DFT results

Re7Mo3 [P3m1, No. 156] by MACE-MPA-0 (machine-learned potential) => average volume per atom 15 Å^3/atom
antimony sulfide iodide [Pnma, No. 62], -1% biaxial strain in the (001) plane by MACE-MPA-0+D3(BJ) (machine-learned potential) => average volume per atom 29 Å^3/atom; vs lab value: unstrained SbSI (Pnma): volume 29.49 Å³/atom (diffraction)
Ca4NSbBr2 [I-4m2], at 3 GPa by PET-OMAD-S (machine-learned potential) => average volume per atom 24 Å^3/atom
Bi2Te [P-3m1, No. 164], +1.5% biaxial strain in the (0001) plane by SevenNet-l3i5 (machine-learned potential) => average volume per atom 36 Å^3/atom
Zn5MgO6 [P-4m2, No. 115], +1.5% uniaxial strain along [100] by rigid-ion Morse (force field) => average volume per atom 12 Å^3/atom
B2PN [P-4m2, No. 115], -0.8% biaxial strain in the (001) plane by r²SCAN => average volume per atom 9 Å^3/atom
Bi3Sb5 [Cm, No. 8] by PBE => average volume per atom 34 Å^3/atom
simple cubic Bi [Pm-3m] by PBE => average volume per atom 35 Å^3/atom; vs lab value: Bi (R-3m): volume 35.39 Å³/atom (diffraction)
WNb [Pm-3m, No. 221] by MACE-MPA-0 (machine-learned potential) => average volume per atom 17 Å^3/atom
PtMn3O [P-4m2, No. 115], -0.8% uniaxial strain along [110] by r²SCAN => average volume per atom 13 Å^3/atom
CuAl [P-6m2, No. 187], +0.8% biaxial strain in the (0001) plane by PBEsol+D3(BJ)-ATM => average volume per atom 13 Å^3/atom; vs lab value: unstrained CuAl (C2/m): volume 14.03 Å³/atom (diffraction)
ordered Sn0.25Ge0.75O2 [Cmmm, No. 65], -2.4% uniaxial strain along [010] by rigid-ion Morse (force field) => average volume per atom 10 Å^3/atom
SnTi2Ba3O9 [Amm2, No. 38], +0.8% uniaxial strain along [001] by rigid-ion Morse (force field) (remark: doubtful) => average volume per atom 13 Å^3/atom
GaSi2VO8 [I-4m2, No. 119] by LDA => average volume per atom 9 Å^3/atom
manganese(II) selenide [R-3m, No. 166] by PBE => average volume per atom 20 Å^3/atom; vs lab value: MnSe (P63mc): volume 24.70 Å³/atom (diffraction)
ordered Sc0.8Al0.2N [C2/m, No. 12] by PET-MAD-S 1.6 (machine-learned potential) => average volume per atom 11 Å^3/atom
MgGeSi2As4 [I-4, No. 82] by PET-OMat-S (machine-learned potential) => average volume per atom 24 Å^3/atom
cubic perovskite BTO, -3% biaxial strain in the (110) plane by PBEsol => average volume per atom 12 Å^3/atom; vs lab value: unstrained BaTiO3 (Pm-3m): volume 12.86 Å³/atom (diffraction)
lanthanum hexaboride [Pm-3m, No. 221], +0.75% uniaxial strain along [001] by SCAN => average volume per atom 10 Å^3/atom; vs lab value: unstrained LaB6 (Pm-3m): volume 10.26 Å³/atom (diffraction)
ordered NbAs0.25P0.75 [Pmm2, No. 25] by PET-OMat-S (machine-learned potential) => average volume per atom 17 Å^3/atom
WPtTe4 [P2/m] by r2SCAN+rVV10 => average volume per atom 26 Å^3/atom
Ta2NbV2C5 [Immm, No. 71], +2.4% uniaxial strain along [010] by PBE => average volume per atom 11 Å^3/atom
AlB2-type ScB2 [P6/mmm] by LDA => average volume per atom 10 Å^3/atom; vs lab value: volume 10.08 Å³/atom (diffraction)
wurtzite ZnTe [P63mc] by RPBE => average volume per atom 32 Å^3/atom; vs lab value: volume 27.59 Å³/atom (diffraction)
TiSnSr2O6 [P4/mmm, No. 123] by AM05 => average volume per atom 13 Å^3/atom
zinc gallium selenide [Fmm2, No. 42] by PBE+D3(BJ) => average volume per atom 24 Å^3/atom
ordered In0.5Al0.5P [P3m1, No. 156] by PET-MAD-S 1.6 (machine-learned potential) => average volume per atom 23 Å^3/atom
zinc germanium nitride [R3m, No. 160] by PET-OMAD-S+D3(BJ) (machine-learned potential) => average volume per atom 11 Å^3/atom; vs lab value: ZnGeN2 (Pna21): volume 11.40 Å³/atom (diffraction)
Zn2MgO3 [P-3m1, No. 164], +3% biaxial strain in the (0001) plane by PBE => average volume per atom 10 Å^3/atom
ordered Ga0.2Al0.8P [Imm2, No. 44], -1% uniaxial strain along [010] by GFN1-xTB (tight binding) => average volume per atom 22 Å^3/atom
Al3AuLa2Si3 [Amm2, No. 38], at 1 GPa by MACE-MPA-0 (machine-learned potential) => average volume per atom 22 Å^3/atom
Pd2SrAs2 [I4/mmm, No. 139], at 8 GPa by TPSS => average volume per atom 19 Å^3/atom